Simulation summary

Formula; Symmetry; System; Theory; Remark; V/N [A^3/atom]; experiment
BiMnRb; P4/nmm; -; PET-OMat-S (machine-learned potential); not the ground state; 35.6; -
CrMoO6; P4/mmm; at 2.5 GPa; LDA; -; 12.3; -
Ta5Mn4Ir; P4/mmm; +1.2% uniaxial strain along [110]; PET-OMat-S (machine-learned potential); -; 14.8; -
FePb4S2Te3; I4mm; -; PBEsol; -; 28.1; -
ordered Cd0.25Zn0.75Se0.5Te0.5; Pmm2; -; PET-OMat-S+D3(BJ) (machine-learned potential); -; 26.8; -
Kr; R-3m; -; HSE06+D3; doubtful: two programs disagree under rVV10; 55.8; -
BrCdClFK; P1; -; PET-MAD-S 1.6 (machine-learned potential); -; 26.9; -
InAlPAs; P3m1; -; PBEsol+D3(BJ); -; 23.4; -
Al4Co4TaTi3; Pmm2; +1% biaxial strain in the (001) plane; PBEsol; -; 13.6; -
Ge3Hf5; P63/mcm; at 4 GPa; r2SCAN; -; 18.4; -
ordered Ta0.5Nb0.5CoAg2; P-4m2; -; OFR2; -; 15.0; -
ordered TiSi0.75Ge0.25; P2/m; -; PET-OMAD-S (machine-learned potential); -; 14.5; -
Pb4S3Se2Sn; I4/mmm; -2% uniaxial strain along [110]; r2SCAN; -; 27.0; -
AlCu3In2Y3; Amm2; Amm2 order with 67% unlike pairs; MACE-MPA-0 (machine-learned potential); -; 20.7; -
AlPRb; C2/m; -; WC; -; 25.3; -
CaGa2O6Si; Cc; -; PBEsol; -; 11.2; -
PrTeCl; P4/nmm; -; SevenNet-0 (machine-learned potential); -; 28.2; -
C10H10F6ClN2P; C2/m; -; r2SCAN+rVV10; -; 11.1; -
Ag2CuGa2; I4mm; -; PBEsol; -; 15.4; -
As3Ca7O2; I4/mmm; -; PBEsol; -; 21.2; -
Al2S2Se3; Cm; -1% uniaxial strain along [010]; PET-OMAD-S+D3(BJ) (machine-learned potential); -; 20.6; -
Ca3O4Zn; Amm2; -; HSE06; -; 16.8; -
Heusler AlCu2Ti; -; -; MACE-MPA-0 (machine-learned potential); -; 13.7; volume 13.66 Å³/atom (diffraction)
CaCuGa2Pd; I-4m2; -; PBEsol; -; 18.1; -